Relaxed structures from a DFT study of Ir on Si's site in ZrSiO4 (I41/amd)

They can include metastable forms and reference structures, such as a clean host or a free molecule. Learned potentials proposed many of the starting structures, and made any amorphous part.

A periodic cell (IrO64Si15Zr16, charge -1), relaxed in r2SCAN with forces of up to 0.12 eV/Å left:
96
Lattice="6.6226 -6.6226 5.988 6.6226 6.6226 5.988 -6.6226 -6.6226 5.988" pbc="T T T"
O -1.213 -1.588 2.662
O 1.213 -1.586 2.662
Si 0 -1.624 3.741
Zr 3.3 1.651 3.801
O 3.301 -2.866 4.163
O 3.329 -0.434 4.181
O 0 -2.887 4.778
O 0 -0.484 4.894
Zr 0 -4.97 5.241
Si 3.314 -1.657 5.24
O -4.5 -4.967 5.604
O 4.495 -4.967 5.599
O -2.088 -4.968 5.702
O 2.086 -4.969 5.702
O 4.559 1.657 5.682
O 2.126 1.663 5.809
O 2.105 -1.669 6.319
O 4.536 -1.646 6.299
Si -3.347 -4.969 6.744
Si 3.346 -4.969 6.742
Zr 0.001 -1.684 6.718
Zr 6.622 -1.648 6.671
Zr 6.622 5.002 6.69
O 6.609 -6.183 6.81
O 6.607 -3.706 6.771
Si 3.376 1.657 6.796
O 0 -6.181 7.14
O 0.001 -3.758 7.142
O 6.623 0.444 7.175
O 6.624 2.89 7.181
O -3.371 -6.183 7.822
O 3.373 -6.183 7.82
O -3.38 -3.757 7.825
O 3.381 -3.757 7.823
O 3.391 0.425 7.848
O 3.395 2.885 7.852
Zr -3.324 -8.265 8.235
Zr 3.325 -8.265 8.233
Si 0.002 -4.97 8.226
Ir 6.636 -4.9 8.236
Zr 3.326 -1.67 8.234
Si 6.622 1.666 8.242
O -1.229 -8.194 8.613
O 1.23 -8.193 8.613
O -1.229 -1.733 8.624
O 1.23 -1.732 8.624
O 5.41 -1.713 8.641
O 7.835 -1.715 8.64
O -1.221 -4.966 9.29
O 1.226 -4.966 9.29
O 5.412 1.655 9.327
O 7.833 1.655 9.327
Si 0.001 -8.209 9.666
O 5.389 -5.044 9.675
O 7.865 -5.048 9.682
Si 0.001 -1.714 9.679
Si 6.623 -1.691 9.72
Zr 3.331 -4.972 9.785
Zr 3.333 1.654 9.754
Zr 9.91 1.654 9.754
O 3.321 -9.488 10.152
O 3.297 -7.057 10.169
O 3.307 -2.883 10.165
O 9.938 -2.883 10.166
O 9.926 -0.45 10.151
O 3.32 -0.45 10.152
O 0.002 -9.46 10.649
O 0.001 -0.464 10.671
O 0 -7.026 10.782
O 0 -2.896 10.791
O 6.624 -2.856 10.85
O 6.623 -0.437 10.767
Zr -0.003 -11.587 11.102
Si 3.309 -8.279 11.229
Zr 0.002 -4.956 11.228
Si 3.309 -1.661 11.227
Si 9.936 -1.661 11.227
Zr 6.624 -4.985 11.352
O 2.067 -4.966 11.668
O 4.499 -4.961 11.793
O 2.086 -8.271 12.288
O 4.518 -8.292 12.307
O 2.088 -1.664 12.29
O 4.52 -1.651 12.301
O 8.725 -1.651 12.301
O 11.158 -1.666 12.289
Zr 6.624 -1.638 12.698
Si 3.249 -4.966 12.782
O 6.623 -6.216 13.199
O 6.623 -3.72 13.194
O 3.232 -6.197 13.834
O 3.23 -3.738 13.838
Zr 3.297 -8.293 14.222
Si 6.623 -4.965 14.221
O 5.375 -4.968 15.246
O 7.87 -4.967 15.247

A periodic cell (IrO64Si15Zr16, charge -1, atomic moments summing to 1.8 μB), relaxed in r2SCAN:
96
Lattice="6.6226 -6.6226 5.988 6.6226 6.6226 5.988 -6.6226 -6.6226 5.988" pbc="T T T"
O -1.192 -1.59 2.633
O 1.238 -1.629 2.699
Si -0.004 -1.633 3.741
Zr 3.298 1.63 3.793
O 3.331 -2.894 4.193
O 3.375 -0.458 4.158
O -0.01 -2.883 4.788
O -0.117 -0.469 4.87
Zr 0 -4.967 5.24
Si 3.311 -1.657 5.239
O 4.498 -5.086 5.611
O -4.498 -4.849 5.611
O -2.085 -4.957 5.69
O 2.085 -4.978 5.691
O 4.551 1.648 5.683
O 2.115 1.687 5.779
O 2.074 -1.637 6.286
O 4.508 -1.593 6.323
Si -3.334 -4.963 6.738
Si 3.334 -4.972 6.738
Zr -0.021 -1.672 6.719
Zr 6.597 -1.67 6.687
Zr 6.648 4.981 6.686
O 6.973 -6.244 6.839
O 6.27 -3.69 6.839
Si 3.358 1.667 6.785
O 0.003 -6.181 7.148
O -0.003 -3.754 7.148
O 6.615 0.434 7.171
O 6.632 2.878 7.173
O -3.338 -6.205 7.78
O 3.378 -6.16 7.847
O -3.376 -3.775 7.847
O 3.338 -3.73 7.78
O 3.349 0.445 7.85
O 3.385 2.898 7.838
Zr -3.308 -8.282 8.236
Zr 3.338 -8.252 8.233
Si 0 -4.968 8.23
Ir 6.625 -4.966 8.234
Zr 3.309 -1.653 8.234
Si 6.623 1.655 8.237
O -1.21 -8.241 8.617
O 1.243 -8.204 8.63
O -1.242 -1.729 8.63
O 1.21 -1.695 8.617
O 7.815 -1.721 8.62
O 5.385 -1.682 8.687
O -1.221 -4.976 9.296
O 1.222 -4.959 9.296
O 5.41 1.658 9.319
O 7.836 1.651 9.32
O 7.9 -5.321 9.628
O 5.346 -4.618 9.629
Si 0.012 -8.232 9.682
Si -0.011 -1.702 9.683
Si 6.628 -1.679 9.729
Zr 9.918 1.634 9.75
Zr 3.327 1.677 9.748
Zr 3.326 -4.942 9.78
O 3.344 -9.466 10.132
O 3.249 -2.853 10.145
O 9.903 -0.469 10.133
O 3.326 -7.039 10.177
O 9.92 -2.895 10.176
O 3.292 -0.418 10.181
O 0.031 -9.475 10.688
O -0.03 -0.459 10.688
O -0.007 -7.04 10.785
O 0.007 -2.896 10.785
O 6.633 -0.43 10.777
O 6.741 -2.843 10.856
Zr 0 -11.59 11.148
Si 3.305 -8.272 11.228
Zr 0 -4.968 11.228
Si 3.312 -1.655 11.227
Si 9.942 -1.663 11.228
Zr 6.624 -4.967 11.307
O 2.073 -4.96 11.671
O 4.509 -4.996 11.768
O 2.072 -8.293 12.279
O 4.499 -8.311 12.323
O 2.115 -1.719 12.311
O 4.549 -1.676 12.274
O 8.747 -1.625 12.323
O 11.174 -1.643 12.279
Zr 6.645 -1.64 12.708
Si 3.265 -4.979 12.774
O 6.618 -6.203 13.179
O 6.629 -3.731 13.179
O 3.238 -6.21 13.826
O 3.272 -3.758 13.839
Zr 3.285 -8.306 14.222
Si 6.623 -4.967 14.222
O 5.386 -4.973 15.264
O 7.859 -4.962 15.265

A periodic cell (IrO64Si15Zr16, charge +1), relaxed in r2SCAN with forces of up to 0.36 eV/Å left:
96
Lattice="6.6226 -6.6226 5.988 6.6226 6.6226 5.988 -6.6226 -6.6226 5.988" pbc="T T T"
O 0.395 0.275 1.079
O -1.2 -1.577 2.642
O 1.232 -1.747 2.679
Si 0.007 -1.66 3.736
Zr 3.211 1.656 3.727
O 3.38 -2.909 4.168
O 3.286 -0.454 4.155
O -0.015 -2.892 4.801
O -0.008 -0.45 4.822
Si 3.314 -1.675 5.229
Zr 0.014 -4.967 5.251
O -4.479 -4.967 5.588
O 2.331 -4.967 5.606
O 4.479 1.656 5.633
O -2.061 -4.966 5.674
O 2.045 1.656 5.694
O 4.941 -4.967 6.29
O 2.091 -1.674 6.297
O 4.533 -1.679 6.309
Si -3.302 -4.967 6.722
Zr -0.007 -1.656 6.719
Zr 6.626 -1.561 6.692
Si 3.285 1.655 6.731
Zr 6.627 4.871 6.694
Si 3.385 -4.967 6.833
O 0.021 -6.176 7.134
O 0.021 -3.756 7.135
O 7.019 -3.586 7.066
O 6.561 0.455 7.153
O 6.561 2.857 7.153
O -3.362 -6.183 7.792
O -3.362 -3.751 7.792
O 3.323 0.434 7.8
O 3.323 2.877 7.8
O 3.218 -6.188 7.876
O 3.219 -3.746 7.877
Ir 6.345 -4.967 8.03
Zr -3.321 -8.267 8.217
Zr 3.303 -8.277 8.236
Si -0.065 -4.966 8.214
Zr 3.302 -1.658 8.233
Si 6.586 1.656 8.235
O 1.212 -8.274 8.637
O -1.23 -8.246 8.632
O -1.23 -1.688 8.632
O 1.213 -1.658 8.638
O 5.423 -1.735 8.63
O 7.855 -1.563 8.667
O -1.302 -4.967 9.258
O 1.115 -4.967 9.325
O 5.396 1.655 9.324
O 7.817 1.655 9.294
O 7.743 -4.967 9.423
O 5.252 -4.969 9.489
Zr 9.869 1.656 9.623
Si -0.013 -8.269 9.699
Si -0.013 -1.664 9.698
Si 6.63 -1.652 9.725
Zr 3.335 1.656 9.703
Zr 3.138 -4.966 9.79
O 3.32 -9.497 10.14
O 9.909 -2.857 10.142
O 3.322 -0.437 10.139
O 3.292 -7.057 10.162
O 3.293 -2.875 10.16
O 10.002 -0.401 10.157
O -0.009 -9.497 10.754
O -0.027 -7.047 10.777
O -0.027 -2.885 10.777
O 6.615 -2.863 10.81
O -0.009 -0.438 10.755
O 6.608 -0.42 10.789
Zr 0.122 -11.59 11.107
Si 3.311 -8.28 11.22
Zr -0.097 -4.966 11.195
Si 3.311 -1.653 11.22
Si 9.937 -1.636 11.216
Zr 6.585 -4.968 11.272
O 2 -4.966 11.673
O 4.464 -4.966 11.667
O 4.523 -8.3 12.295
O 2.084 -8.243 12.279
O 2.084 -1.691 12.278
O 4.524 -1.634 12.296
O 8.714 -1.638 12.286
O 11.154 -1.632 12.297
Si 3.247 -4.966 12.713
Zr 6.615 -1.654 12.706
O 6.55 -6.194 13.167
O 6.551 -3.739 13.168
O 3.264 -6.185 13.783
O 3.264 -3.748 13.784
Zr 3.303 -8.289 14.207
Si 6.566 -4.967 14.219
O 7.836 -4.967 15.235
O 5.376 -4.967 15.354

A periodic cell (IrO64Si15Zr16, charge +1, atomic moments summing to 1.8 μB), relaxed in r2SCAN with forces of up to 0.17 eV/Å left:
96
Lattice="6.6226 -6.6226 5.988 6.6226 6.6226 5.988 -6.6226 -6.6226 5.988" pbc="T T T"
O -1.208 -1.595 2.656
O 1.209 -1.594 2.656
Si 0 -1.631 3.744
Zr 3.386 1.655 3.777
O 3.308 -2.867 4.163
O 3.32 -0.425 4.178
O 0.001 -2.874 4.792
O -0.001 -0.438 4.851
Zr 0 -4.968 5.24
Si 3.315 -1.653 5.239
O -4.531 -4.967 5.632
O 4.531 -4.968 5.631
O -2.094 -4.967 5.686
O 2.094 -4.968 5.687
O 2.117 1.657 5.738
O 4.559 1.656 5.679
O 2.102 -1.66 6.316
O 4.542 -1.649 6.302
Si -3.336 -4.968 6.736
Si 3.336 -4.968 6.736
Zr 0.001 -1.678 6.722
Zr 6.623 -1.581 6.702
Zr 6.623 4.894 6.703
Si 3.35 1.655 6.772
O 6.623 -6.205 6.886
O 6.62 -3.725 6.885
O 0 -6.183 7.143
O 0.001 -3.752 7.143
O 6.623 0.446 7.175
O 6.624 2.867 7.177
O -3.37 -6.177 7.823
O 3.371 -6.177 7.823
O -3.373 -3.759 7.824
O 3.372 -3.759 7.824
O 3.361 0.43 7.832
O 3.362 2.879 7.833
Zr -3.315 -8.274 8.235
Zr 3.316 -8.274 8.233
Si 0.001 -4.968 8.211
Ir 6.624 -4.964 8.234
Zr 3.316 -1.661 8.234
Si 6.623 1.656 8.257
O -1.224 -8.228 8.635
O 1.225 -8.227 8.635
O -1.224 -1.706 8.636
O 1.225 -1.706 8.636
O 5.414 -1.715 8.644
O 7.832 -1.715 8.643
O -1.21 -4.967 9.291
O 1.21 -4.967 9.291
O 5.408 1.654 9.325
O 7.838 1.654 9.325
O 5.383 -4.973 9.582
O 7.864 -4.979 9.582
Si 0 -8.24 9.695
Si 0 -1.693 9.696
Si 6.623 -1.681 9.731
Zr 3.333 1.655 9.746
Zr 9.912 1.655 9.747
Zr 3.238 -4.967 9.764
O 3.316 -9.489 10.151
O 3.304 -7.048 10.166
O 3.304 -2.887 10.165
O 9.942 -2.887 10.165
O 3.316 -0.445 10.151
O 9.93 -0.446 10.151
O 0 -9.473 10.729
O 0.001 -0.461 10.731
O 0 -7.031 10.788
O 0 -2.902 10.789
O 6.624 -2.877 10.834
O 6.623 -0.44 10.782
Zr 0 -11.589 11.076
Si 3.309 -8.276 11.228
Zr 0 -4.967 11.228
Si 3.309 -1.659 11.228
Si 9.938 -1.66 11.228
Zr 6.623 -4.969 11.379
O 2.065 -4.967 11.667
O 4.506 -4.966 11.726
O 2.08 -8.271 12.29
O 4.522 -8.284 12.305
O 2.081 -1.664 12.291
O 4.522 -1.653 12.304
O 8.724 -1.653 12.304
O 11.166 -1.664 12.29
Zr 6.624 -1.634 12.709
Si 3.273 -4.967 12.76
O 6.623 -6.202 13.183
O 6.623 -3.732 13.183
O 3.261 -6.192 13.82
O 3.261 -3.743 13.821
Zr 3.307 -8.284 14.222
Si 6.623 -4.967 14.222
O 5.388 -4.967 15.261
O 7.858 -4.967 15.261

A periodic cell (IrO64Si15Zr16, charge +3, atomic moments summing to 1.8 μB), relaxed in r2SCAN with forces of up to 0.11 eV/Å left:
96
Lattice="6.6226 -6.6226 5.988 6.6226 6.6226 5.988 -6.6226 -6.6226 5.988" pbc="T T T"
O 0.478 0.304 1.136
O -1.207 -1.561 2.635
O 1.215 -1.717 2.667
Si -0.006 -1.648 3.737
Zr 3.317 1.656 3.733
O 3.366 -2.903 4.153
O 3.283 -0.443 4.158
O -0.019 -2.875 4.802
O -0.014 -0.406 4.793
Si 3.304 -1.676 5.226
Zr 0.014 -4.967 5.251
O -4.486 -4.967 5.59
O 2.386 -4.966 5.599
O 4.486 1.657 5.631
O -2.056 -4.966 5.677
O 2.045 1.656 5.662
O 2.08 -1.665 6.298
O 4.527 -1.691 6.306
O 5.016 -4.966 6.416
Si -3.295 -4.967 6.719
Zr -0.01 -1.667 6.723
Zr 6.607 -1.514 6.71
Si 3.276 1.656 6.722
Zr 6.607 4.824 6.711
Si 3.395 -4.967 6.851
O 0.03 -6.177 7.13
O 0.031 -3.756 7.131
O 7.104 -3.615 7.122
O 6.566 0.463 7.155
O 6.566 2.848 7.156
O -3.378 -6.175 7.802
O -3.377 -3.757 7.802
O 3.32 0.437 7.791
O 3.32 2.874 7.792
O 3.21 -6.19 7.884
O 3.211 -3.744 7.885
Ir 6.428 -4.965 8.038
Zr -3.316 -8.275 8.222
Zr 3.285 -8.282 8.235
Si -0.051 -4.967 8.201
Zr 3.285 -1.652 8.236
Si 6.588 1.655 8.246
O -1.235 -8.253 8.64
O 5.416 -1.754 8.622
O -1.234 -1.681 8.64
O 1.199 -8.296 8.651
O 1.2 -1.637 8.651
O 7.838 -1.593 8.655
O -1.283 -4.967 9.255
O 1.108 -4.967 9.332
O 5.401 1.655 9.33
O 7.813 1.655 9.304
O 5.248 -4.972 9.357
O 7.726 -4.965 9.366
Zr 9.858 1.656 9.612
Si -0.023 -8.278 9.714
Si -0.023 -1.655 9.714
Si 6.617 -1.664 9.725
Zr 3.354 1.656 9.691
Zr 3.097 -4.966 9.774
O 3.316 -9.5 10.137
O 9.905 -2.867 10.145
O 3.318 -0.432 10.137
O 9.989 -0.408 10.141
O 3.283 -7.053 10.168
O 3.282 -2.879 10.168
O -0.026 -9.506 10.792
O -0.035 -7.05 10.786
O -0.035 -2.885 10.785
O 6.608 -2.906 10.781
O -0.026 -0.428 10.793
O 6.603 -0.437 10.79
Zr 0.143 -11.59 11.047
Si 3.301 -8.285 11.221
Zr -0.084 -4.967 11.2
Si 3.3 -1.648 11.221
Si 9.927 -1.635 11.214
Zr 6.574 -4.967 11.329
O 4.467 -4.966 11.623
O 2 -4.966 11.666
O 2.066 -8.268 12.281
O 4.516 -8.298 12.298
O 2.066 -1.664 12.281
O 4.515 -1.636 12.299
O 8.702 -1.647 12.285
O 11.149 -1.62 12.294
Si 3.256 -4.966 12.693
Zr 6.612 -1.644 12.711
O 6.538 -6.187 13.157
O 6.538 -3.747 13.157
O 3.27 -6.183 13.765
O 3.27 -3.75 13.765
Zr 3.307 -8.281 14.21
Si 6.555 -4.967 14.214
O 7.832 -4.967 15.221
O 5.38 -4.967 15.358

A periodic cell (IrO64Si15Zr16, charge -3), relaxed in r2SCAN with forces of up to 0.19 eV/Å left:
96
Lattice="6.6226 -6.6226 5.988 6.6226 6.6226 5.988 -6.6226 -6.6226 5.988" pbc="T T T"
O -1.233 -1.635 2.7
O 1.238 -1.642 2.704
Si 0.001 -1.68 3.746
Zr 3.239 1.635 3.777
O 3.361 -2.885 4.181
O 3.324 -0.448 4.183
O -0.004 -2.929 4.795
O -0.003 -0.505 4.857
Zr -0.001 -5.086 5.225
Si 3.338 -1.664 5.252
O -4.514 -4.958 5.619
O 4.505 -4.988 5.609
O -2.099 -4.993 5.69
O 2.093 -4.994 5.694
O 4.546 1.662 5.675
O 2.115 1.612 5.765
O 2.102 -1.687 6.301
O 4.53 -1.615 6.345
O 6.538 -3.469 6.489
Si -3.348 -4.977 6.741
Si 3.348 -4.977 6.74
Zr -0.002 -1.711 6.703
Zr 6.624 5.136 6.731
Si 3.356 1.648 6.774
Zr 6.62 -1.529 6.91
O 6.63 -6.191 6.967
O -0.005 -6.191 7.125
O 6.62 0.554 7.133
O -0.002 -3.781 7.157
O 6.624 2.952 7.189
O -3.37 -6.195 7.81
O 3.376 -6.189 7.816
O -3.357 -3.758 7.816
O 3.365 -3.752 7.807
O 3.376 0.426 7.832
O 3.334 2.871 7.839
Zr -3.309 -8.275 8.236
Zr 3.314 -8.271 8.23
Si 0.001 -4.999 8.23
Zr 3.322 -1.652 8.239
Si 6.622 1.74 8.24
Ir 6.627 -4.088 8.255
O -1.234 -8.163 8.608
O 1.242 -8.131 8.597
O -1.226 -1.741 8.618
O 1.225 -1.738 8.619
O 5.336 -1.397 8.739
O 7.908 -1.392 8.736
O -1.224 -5.023 9.292
O 1.23 -5.019 9.288
O 5.405 1.658 9.319
O 7.84 1.657 9.319
O 7.86 -4.963 9.548
O 5.396 -4.948 9.55
Si 0.012 -8.331 9.658
Si 6.624 -1.922 9.655
Si -0.001 -1.763 9.68
Zr 3.303 1.637 9.745
Zr 9.94 1.633 9.746
Zr 3.386 -4.984 9.762
O 0.051 -9.803 10.193
O 3.272 -9.502 10.158
O 3.297 -7.068 10.179
O 3.325 -2.879 10.157
O 9.92 -2.881 10.159
O 3.254 -0.443 10.18
O 9.993 -0.447 10.171
O 0.001 -2.968 10.746
O -0.005 -0.536 10.707
O 0.002 -7.204 10.837
O 6.622 -0.547 10.803
O 6.627 -2.897 10.977
Zr -0.001 -11.689 11.145
Si 3.28 -8.292 11.239
Zr 0.001 -4.986 11.209
Si 3.298 -1.667 11.233
Si 9.951 -1.667 11.231
Zr 6.628 -5.021 11.269
O 2.079 -4.961 11.661
O 4.511 -5.001 11.749
O 2.079 -8.275 12.327
O 4.512 -8.31 12.293
O 2.09 -1.692 12.305
O 4.507 -1.664 12.307
O 8.741 -1.658 12.303
O 11.158 -1.688 12.303
Zr 6.626 -1.656 12.705
Si 3.271 -4.975 12.76
O 6.617 -6.249 13.138
O 6.634 -3.771 13.232
O 3.25 -6.202 13.813
O 3.287 -3.756 13.83
Zr 3.299 -8.281 14.228
Si 6.627 -5.036 14.23
O 5.359 -5.175 15.229
O 7.892 -5.203 15.228

A periodic cell (IrO64Si15Zr16, charge -3, atomic moments summing to 1.8 μB), relaxed in r2SCAN with forces of up to 0.16 eV/Å left:
96
Lattice="6.6226 -6.6226 5.988 6.6226 6.6226 5.988 -6.6226 -6.6226 5.988" pbc="T T T"
O 1.243 -1.665 2.686
O -1.215 -1.643 2.676
Si 0.009 -1.689 3.735
Zr 3.324 1.63 3.809
O 3.302 -0.463 4.141
O 3.35 -2.902 4.206
O -0.01 -2.934 4.782
O 0.009 -0.506 4.847
Zr -0.02 -5.086 5.206
Si 3.311 -1.651 5.238
O 4.417 -5.169 5.571
O -2.107 -4.998 5.677
O 2.041 -4.992 5.679
O -4.532 -4.93 5.656
O 4.544 1.652 5.685
O 2.107 1.591 5.785
O 2.08 -1.681 6.291
O 4.498 -1.472 6.303
Si -3.338 -4.977 6.75
Si 3.293 -5.002 6.726
O 5.837 -3.572 6.742
Zr 0.004 -1.715 6.716
Zr 6.622 -1.696 6.726
Zr 6.633 5.097 6.711
Si 3.348 1.64 6.786
O 6.64 -6.218 6.966
O -0.011 -6.213 7.148
O -0.01 -3.786 7.14
O 6.59 0.457 7.115
O 6.626 2.885 7.174
O -3.324 -6.205 7.803
O 3.311 -6.202 7.814
O -3.302 -3.758 7.82
O 3.32 -3.754 7.763
O 3.351 2.877 7.83
O 3.331 0.437 7.867
Zr -3.305 -8.283 8.239
Zr 3.337 -8.276 8.223
Si 0.019 -4.991 8.227
Zr 3.341 -1.657 8.217
Si 6.606 1.648 8.212
Ir 6.853 -4.07 8.266
O 1.253 -8.238 8.605
O -1.217 -1.733 8.624
O 1.233 -1.72 8.625
O -1.207 -8.288 8.656
O 5.357 -1.526 8.68
O 7.917 -1.371 8.664
O -1.2 -4.986 9.295
O 1.245 -4.974 9.28
O 5.395 1.62 9.306
O 7.826 1.617 9.295
O 5.373 -5.005 9.471
O 7.969 -4.983 9.562
Si 6.669 -1.879 9.621
Si 0.049 -8.275 9.695
Zr 3.407 -4.979 9.742
Si 0.007 -1.717 9.687
Zr 9.913 1.62 9.735
Zr 3.288 1.644 9.752
O 3.327 -9.506 10.148
O 3.34 -2.876 10.147
O 9.967 -0.469 10.13
O 3.309 -7.074 10.165
O 9.927 -2.89 10.163
O 3.272 -0.44 10.181
O 0.156 -9.515 10.699
O -0.013 -0.465 10.687
O 0.035 -7.048 10.753
O 0.012 -2.908 10.776
O 6.626 -0.55 10.779
O 6.634 -2.905 10.919
Si 3.317 -8.295 11.223
Zr 0.023 -4.971 11.23
Zr 6.629 -5.033 11.241
Si 3.317 -1.67 11.228
Si 9.952 -1.665 11.218
Zr -0.066 -11.638 11.28
O 2.1 -4.968 11.663
O 4.536 -4.97 11.734
O 2.112 -8.302 12.3
O 4.538 -8.297 12.286
O 2.105 -1.69 12.298
O 4.524 -1.67 12.311
O 8.742 -1.654 12.292
O 11.162 -1.674 12.29
Zr 6.636 -1.683 12.691
Si 3.297 -4.965 12.75
O 6.601 -6.24 13.18
O 6.639 -3.773 13.19
O 3.32 -6.192 13.804
O 3.28 -3.75 13.823
Zr 3.301 -8.284 14.214
Si 6.623 -5.004 14.239
O 5.384 -4.98 15.285
O 7.857 -5.023 15.282

A periodic cell (IrO64Si15Zr16, atomic moments summing to 0.9 μB), relaxed in r2SCAN with forces of up to 0.12 eV/Å left:
96
Lattice="6.6226 -6.6226 5.988 6.6226 6.6226 5.988 -6.6226 -6.6226 5.988" pbc="T T T"
O -1.211 -1.593 2.66
O 1.211 -1.591 2.659
Si 0 -1.631 3.743
Zr 3.344 1.654 3.788
O 3.303 -2.866 4.163
O 3.325 -0.43 4.179
O 0 -2.881 4.786
O 0 -0.46 4.869
Zr 0 -4.968 5.24
Si 3.314 -1.654 5.239
O -4.513 -4.967 5.62
O 4.512 -4.967 5.617
O -2.089 -4.967 5.692
O 2.088 -4.968 5.693
O 4.557 1.656 5.681
O 2.12 1.658 5.766
O 2.103 -1.666 6.317
O 4.538 -1.645 6.302
Si -3.336 -4.968 6.738
Si 3.336 -4.969 6.738
Zr 0.001 -1.677 6.72
Zr 6.623 -1.618 6.69
Zr 6.622 4.943 6.695
O 6.618 -6.206 6.849
O 6.619 -3.712 6.842
Si 3.359 1.656 6.782
O 0 -6.183 7.144
O 0.001 -3.754 7.144
O 6.623 0.443 7.174
O 6.624 2.877 7.178
O -3.368 -6.18 7.821
O 3.37 -6.18 7.821
O -3.374 -3.758 7.823
O 3.375 -3.758 7.822
O 3.371 0.428 7.838
O 3.373 2.881 7.841
Zr -3.32 -8.27 8.235
Zr 3.32 -8.27 8.233
Si 0.001 -4.968 8.219
Ir 6.626 -4.95 8.234
Zr 3.321 -1.665 8.234
Si 6.623 1.659 8.248
O -1.226 -8.218 8.626
O 1.227 -8.217 8.627
O -1.226 -1.715 8.63
O 1.227 -1.715 8.63
O 5.412 -1.712 8.645
O 7.834 -1.714 8.644
O -1.216 -4.967 9.291
O 1.218 -4.967 9.291
O 5.409 1.654 9.324
O 7.837 1.654 9.324
O 5.377 -4.994 9.622
O 7.872 -4.995 9.623
Si 0 -8.23 9.684
Si 0 -1.701 9.688
Si 6.623 -1.681 9.728
Zr 3.331 1.655 9.749
Zr 9.914 1.655 9.75
Zr 3.282 -4.969 9.774
O 3.319 -9.489 10.151
O 3.299 -7.053 10.167
O 3.302 -2.883 10.164
O 9.943 -2.883 10.164
O 3.319 -0.446 10.152
O 9.927 -0.447 10.152
O 0.001 -9.469 10.699
O 0.001 -0.462 10.705
O 0 -7.031 10.786
O 0 -2.899 10.789
O 6.623 -2.863 10.841
O 6.623 -0.436 10.777
Zr -0.001 -11.587 11.099
Si 3.309 -8.277 11.228
Zr 0.001 -4.964 11.228
Si 3.309 -1.66 11.227
Si 9.937 -1.66 11.228
Zr 6.624 -4.972 11.356
O 2.067 -4.966 11.668
O 4.504 -4.965 11.754
O 2.085 -8.269 12.29
O 4.521 -8.288 12.305
O 2.086 -1.667 12.291
O 4.522 -1.651 12.303
O 8.724 -1.651 12.303
O 11.161 -1.668 12.29
Zr 6.624 -1.638 12.706
Si 3.265 -4.967 12.769
O 6.623 -6.206 13.187
O 6.623 -3.729 13.185
O 3.251 -6.194 13.826
O 3.251 -3.741 13.828
Zr 3.302 -8.288 14.222
Si 6.623 -4.966 14.222
O 5.384 -4.967 15.258
O 7.862 -4.967 15.258

A periodic cell (IrO64Si15Zr16, charge +2, atomic moments summing to 0.9 μB), relaxed in r2SCAN with forces of up to 0.40 eV/Å left:
96
Lattice="6.6226 -6.6226 5.988 6.6226 6.6226 5.988 -6.6226 -6.6226 5.988" pbc="T T T"
O 0.392 0.254 1.143
O -1.207 -1.59 2.64
O 1.223 -1.755 2.674
Si 0 -1.664 3.736
Zr 3.281 1.657 3.726
O 3.377 -2.907 4.162
O 3.276 -0.449 4.152
O -0.021 -2.889 4.806
O -0.003 -0.436 4.804
Si 3.307 -1.675 5.226
Zr 0.008 -4.967 5.253
O -4.501 -4.968 5.597
O 2.36 -4.966 5.603
O 4.481 1.656 5.626
O -2.07 -4.966 5.675
O 2.045 1.656 5.658
O 4.986 -4.963 6.328
O 2.085 -1.675 6.297
O 4.529 -1.677 6.304
Si -3.308 -4.967 6.719
Zr -0.012 -1.662 6.717
Zr 6.612 -1.514 6.7
Si 3.276 1.656 6.717
Zr 6.612 4.826 6.7
Si 3.401 -4.966 6.836
O 0.025 -6.176 7.133
O 0.026 -3.757 7.132
O 7.024 -3.559 7.136
O 6.56 0.467 7.149
O 6.561 2.847 7.15
O -3.379 -6.178 7.799
O -3.382 -3.755 7.798
O 3.313 0.437 7.788
O 3.313 2.875 7.789
O 3.237 -6.189 7.876
O 3.238 -3.745 7.879
Ir 6.392 -4.959 8.013
Zr -3.323 -8.274 8.215
Zr 3.292 -8.283 8.234
Si -0.051 -4.967 8.208
Zr 3.292 -1.651 8.231
Si 6.581 1.657 8.243
O -1.236 -8.252 8.636
O 1.204 -8.286 8.641
O -1.236 -1.683 8.634
O 5.416 -1.722 8.628
O 1.204 -1.648 8.641
O 7.847 -1.552 8.663
O -1.288 -4.966 9.254
O 1.122 -4.967 9.324
O 5.391 1.656 9.325
O 7.81 1.656 9.3
O 7.71 -4.967 9.381
O 5.276 -4.976 9.455
Zr 9.856 1.657 9.612
Si -0.019 -8.278 9.704
Si -0.02 -1.658 9.703
Si 6.623 -1.646 9.724
Zr 3.338 1.657 9.693
Zr 3.131 -4.966 9.78
O 3.308 -9.502 10.138
O 9.898 -2.862 10.139
O 3.31 -0.432 10.137
O 3.287 -7.057 10.16
O 3.288 -2.874 10.16
O 10 -0.402 10.15
O -0.017 -9.504 10.774
O -0.033 -7.048 10.775
O -0.033 -2.885 10.775
O 6.618 -2.877 10.791
O -0.018 -0.432 10.772
O 6.601 -0.423 10.794
Zr 0.128 -11.592 11.052
Si 3.3 -8.284 11.218
Zr -0.086 -4.965 11.191
Si 3.301 -1.649 11.219
Si 9.93 -1.635 11.213
Zr 6.567 -4.968 11.3
O 4.459 -4.965 11.646
O 1.998 -4.966 11.664
O 2.069 -8.254 12.278
O 4.515 -8.301 12.294
O 2.069 -1.677 12.277
O 4.515 -1.632 12.295
O 8.708 -1.637 12.285
O 11.151 -1.633 12.292
Si 3.244 -4.966 12.701
Zr 6.61 -1.649 12.705
O 6.54 -6.194 13.157
O 6.541 -3.74 13.157
O 3.262 -6.184 13.772
O 3.261 -3.749 13.773
Zr 3.301 -8.282 14.205
Si 6.557 -4.967 14.206
O 7.831 -4.968 15.218
O 5.373 -4.967 15.345
